crystal  space group  case  method  remark  result  expt.
Ho3S4  I-43d  -  DFT (PBE)  -  density 7.33 g cm⁻³; energy relative to competing phases 85 meV per atom; Fermi-level density of states 0.63 per eV per atom  -
Pb2(BF4)F3  Cc  -  DFT (PBE)  -  net spin moment 0.00 μB per atom  -
LaIrC  P42/mmc  -  DFT (r2SCAN)  -  density 9.94 g cm⁻³; energy relative to competing phases -8 meV per atom; cohesive energy per atom 6.79 eV atom⁻¹; Fermi-level density of states 0.35 per eV per atom  -
CoMnF8  P-1  -  DFT (r2SCAN)  -  formation energy per atom -2.18 eV atom⁻¹  -
ordered NaMnSb0.5As0.5  P4mm  -  PBE, unrelaxed  -  avg. AM spin splitting (DFT-PBE) 0.079 eV; largest altermagnetic splitting between spin-up and spin-down bands in PBE 0.39 eV; highest magnetic moment on any atomic site at the PBE level 3.67 μ_B  -
Fe4Co3Ga  R-3m  -  DFT (r2SCAN)  -  density 8.42 g cm⁻³; energy relative to competing phases 40 meV per atom; cohesive energy per atom 4.63 eV atom⁻¹; Fermi-level density of states 0.29 per eV per atom  -
Cs2PtHg  Fm-3m  -  r2SCAN+rVV10  -  bulk modulus B_0 20 GPa  -
Zr2Ir6B  Fm-3m  -  DFT (PBE)  -  bulk modulus B_0 272 GPa  -
Ca4HgO5  C2  -  DFT (r2SCAN)  -  volume per atom 14.4 Å3/atom  -
SmAgS2  R-3m  -  vdW-DF-cx  -  volume per atom 21.3 Å3/atom  -
LaPtH5  Pmc21  -  DFT (r2SCAN)  -  density 7.68 g cm⁻³; cohesive energy per atom 3.56 eV atom⁻¹  -
GdO2H  Pmn2_1  -  the learned potential PET-OMATPES, at its own relaxed structure and not DFT's  -  equilibrium volume predicted by a machine-learned interatomic potential 12.07 Å3/atom; formation energy ΔE_f with structures relaxed and evaluated by a machine-learned interatomic potential -2.730 eV atom⁻¹; MLIP energy above competing phases (MLIP-relaxed structures) 52 meV per atom  -
Mg2SeI2  P-3m1  -  r2SCAN+rVV10  -  formation energy per atom -1.30 eV atom⁻¹  -
CoMnPN3  Cm  -  a study of an altermagnet's splitting in HSE06 (with r2SCAN+rVV10's k-mesh correction)  from a coarse k-mesh  average altermagnetic spin splitting (HSE06) 0.077 eV  -
Sr3Mn2O6  R-3m  -  r2SCAN+U  -  maximum local magnetic moment 4.23 μ_B; μ_0M 0.00 T; energy change from FM to the most stable non-FM ordering -62 meV per magnetic atom  -
Na3BiCdO5  P-1  species: CO2  DFT (r2SCAN)  -  energy release (−ΔE) on reactive uptake of CO2 1.51 eV per molecule; first-step CO2 uptake by mass 4.7 %  -
KHgAs  P6_3/mmc  -  r2SCAN+rVV10  -  bulk modulus B_0 32 GPa  -
SrGe2  P6/mmm  -  DFT (r2SCAN)  -  formation energy per atom -0.48 eV atom⁻¹  -
ThFe8Al4  I4/mmm  -  DFT (r2SCAN)  -  net spin moment 1.47 μB per atom  -
chalcopyrite AgInTe2  -  compare: elements  RPBE  -  V_RPBE 36.70 Å3/atom; RPBE formation energy -0.326 eV atom⁻¹  volume 33.02 Å³/atom (diffraction), formation enthalpy -123 kJ/mol
ordered Hg0.5Cd0.5Te  Pbam  -  r2SCAN+rVV10  -  bulk modulus B_0 25 GPa  -
ScAlSi  I4_1md  -  DFT (r2SCAN)  -  density 3.01 g cm⁻³; energy relative to competing phases 169 meV per atom; cohesive energy per atom 4.55 eV atom⁻¹; Fermi-level density of states 0.12 per eV per atom  -
LuWN3  C2/c  -  r2SCAN+rVV10  -  net spin moment 0.00 μB per atom  -
UPdAs  P6_3/mmc  -  DFT (r2SCAN)  -  volume per atom 21.2 Å3/atom  -
orthorhombic CsAgCl2  -  -  DFT (r2SCAN)  -  formation energy per atom -1.47 eV atom⁻¹  -
LiRh(AsO4)F  P-1  -  DFT (r2SCAN)  -  density 4.92 g cm⁻³; energy relative to competing phases 47 meV per atom; cohesive energy per atom 4.35 eV atom⁻¹  -
PbLu2Se4  Cmmm  -  r2SCAN+rVV10  -  formation energy per atom -1.50 eV atom⁻¹  -
CrV(BO3)2  R-3  -  DFT (r2SCAN)  -  formation energy per atom -2.58 eV atom⁻¹  -
LiTi2V2O6  C2  element: Li  DFT (r2SCAN)  -  average lithium insertion voltage 1.13 V  -
ordered Na1.5Li0.5O  Ibam  -  DFT (r2SCAN)  -  formation energy per atom -1.45 eV atom⁻¹  -
Na5Fe3O8  P-1  -  r2SCAN+U  -  maximum local magnetic moment 3.96 μ_B; μ_0M 0.00 T; energy change from FM to the most stable non-FM ordering -18 meV per magnetic atom  -
KAlF4  P2/c  -  DFT (r2SCAN)  -  calculated minimum direct band gap 7.87 eV  -